DFT results

In the lab, CsI (Pm-3m) shows an ionisation energy of 6.4 eV (photoemission threshold). the cubic CsI(110) surface (9.9 Å film) was studied in revPBE+D3, where its VBM depth below vacuum equals 4.77 eV.
In experiments on GaAlO3 (alloy, R-3c), the band gap is 6.45 eV (film, XPS energy-loss onset). beta-GaAlO₃ was studied in PBE+D3, where its theoretical bandgap energy equals 3.19 eV.
Within DFT-PBE, the rock-salt InTe(001) surface (15.7 Å film) is found to have a work function φ of 4.52 eV.
Within MACE-MPA-0+D3(BJ) (machine-learned potential), the rhombohedral ordered InP₀.₄As₀.₆(112̄0) surface (R3m) (6.4 Å film) is found to have an E_surf of 0.71 J/m2.
The (111) surface of Mo (Im-3m) (8.1 Å film) was studied in BLYP, where its electronic density of states near the Fermi level (within about 0.2 eV) equals 0.761 states/eV per atom.
Within DFT (LDA), the monoclinic HfO₂(001) surface (P2₁/c) (7.8 Å film) is found to have a VBM depth below vacuum of 7.54 eV.
the rhombohedral ordered InP₀.₈As₀.₂(112̄0) surface (R3m) (8.5 Å film) was studied in DFT-PBE, where its average nearest-neighbour interatomic distance equals 2.565 angstrom, its extent of the slab's atomic coordinates along the surface normal equals 7.210 angstrom and its minimum distance between any two atoms equals 2.543 angstrom.
Within DFT (LDA), the tetragonal ordered Hf₀.₅Zr₀.₅C(110) surface (P4/mmm) (9.2 Å film) is found to have a theoretical bandgap energy of 0.00 eV.
the tetragonal AgCuAl₂(110) surface (P4mm) (5.9 Å film) was studied in EAM (force field), where its E_surf equals 1.13 J/m2.
Within DFT-PBEsol, the L11 NiCu(101̄0) surface (5.7 Å film) is found to have a work function φ of 4.85 eV.
Within MEAM (force field), the hexagonal MnFe₃(112̄0) surface (P6̄m2) (3.7 Å film) is found to have an E_surf of 2.19 J/m2.
Within DFT-PBE, the orthorhombic CdPdO₂(110) surface (Pmna) (3.5 Å film) is found to have an E_surf of 0.79 J/m2.
orthorhombic VNbO₄ (Pmn2₁) was studied in DFT-PBE, where its magnetic moment per atom equals 0.33 Bohr magnetons per atom.
Within rigid-ion Morse (force field), cubic BaSr₃Zr₄O₁₂ (Im3̄m) is found to have an atomic volume of 14.5 Å3/atom.
Within SCAN, monoclinic TiTaC₂ (P2/m) is found to have a theoretical bandgap energy of 0.00 eV.
Within DFT-PBE, the (10-10) surface of Ta2VC3 (P-3m1) (10.8 Å film) is found to have an E_surf of 3.19 J/m2.
An atomically thin sheet of SnSb₂Te₄ was studied in PW91, where its electron affinity (EA) equals 4.40 eV.
Within DFT-PBE, the rhombohedral ordered InP₀.₅Sb₀.₅(112̄0) surface (R3m) (6.6 Å film) (remark: doubtful: it includes the strain energy of another functional's geometry) is found to have an E_surf of 0.39 J/m2.
As replacing Te (site 1 of 8) in monoclinic ordered Mo₀.₂₅W₀.₇₅Te₂ (Pm) (6.25% As) was studied in PBE+D3(BJ), where its a equals 6.283 angstrom, its b equals 3.478 angstrom, its lattice parameter c equals 13.30 angstrom, its doped-site bond distance d_avg, averaged over the 3 nearest neighbours equals 2.622 angstrom and its per-atom volume change ΔV/V0 equals -1.583 %.
A neutral Ga monovacancy in rhombohedral In₂GaAlO₆ (R3) (40-atom cell) was studied in DFT-PBE, where its net spin magnetisation per cell equals 2.999 μB and its maximum local spin moment equals 0.377 μB.
As measured, bulk KBiS2 (alloy, Fm-3m) has a band gap of 1.23 eV (diffuse reflectance). Within PBE0@PBE, the rhombohedral KBiS₂(112̄0) surface (R3̄m) (10.2 Å film) is found to have a theoretical direct gap Eg,dir of 2.493 eV.
the tetragonal CoNiGeSi(110) surface (P4mm) (4.4 Å film) was studied in PET-OMat-S (machine-learned potential), where its E_surf equals 0.94 J/m2.
A neutral S monovacancy in trigonal CdHgSTe (P3m1) (36-atom cell) was studied in DFT-PBE, where its average outward displacement of the defect's nearest neighbors equals 0.726 angstrom and its max. displacement of host atoms equals 0.762 angstrom.
Within DFT-PBE, the trigonal Hf₄Al₂CN(112̄0) surface (P3̄m1) (4.8 Å film) is found to have an electronic density of states near the Fermi level (within about 0.2 eV) of 0.648 states/eV per atom.
Li2NaAgS2 (P-4m2) was studied in DFT-PBE, where its atomic volume equals 18.9 Å3/atom.
Within DFT-PBEsol, monoclinic SnC₃Si₈ (Cm) is found to have a Sn–neighbour distance averaged over the 4 closest atoms of 2.462 angstrom and a C–neighbour distance averaged over the 4 closest atoms of 1.954 angstrom.
In experiments on the (110) surface of GaSb (F-43m), the ionisation energy is 4.76 eV (single crystal, (110) face, photoelectric threshold). the GaSb(110) surface (8.6 Å film) was studied in DFT-PBEsol, where its VBM depth below vacuum equals 4.53 eV.
Within PET-OMat-S+D3(BJ) (machine-learned potential), trigonal MoSTe (P3̄m1) is found to have an atomic volume of 20.7 Å3/atom.
A neutral Ge monovacancy (site 6 of 6) in trigonal Ge₃C (P3m1) (32-atom cell) was studied in DFT-PBE, where its electronic density of states near the Fermi level (within about 0.4 eV) equals 0.185 states/eV per atom.
A neutral Si monovacancy in orthorhombic ordered Ge₀.₅Si₀.₅O₂ (Cmmm) (48-atom cell, from the pure elements) was studied in DFT-PBEsol, where its ΔEf equals 14.49 eV.
Hf replacing Y (20-fold site) in hexagonal YCo₄B (P6/mmm) (1 in 6) was studied in DFT (r2SCAN) (remark: doubtful: it includes the strain energy of another functional's geometry), where its substitutional energy equals 0.10 eV.
Within SevenNet-l3i5 (machine-learned potential), P replacing O (site 6 of 6) in monoclinic ordered In₀.₅Ga₁.₅O₃ (Cm) (1 in 18) is found to have a substitutional energy of 4.40 eV.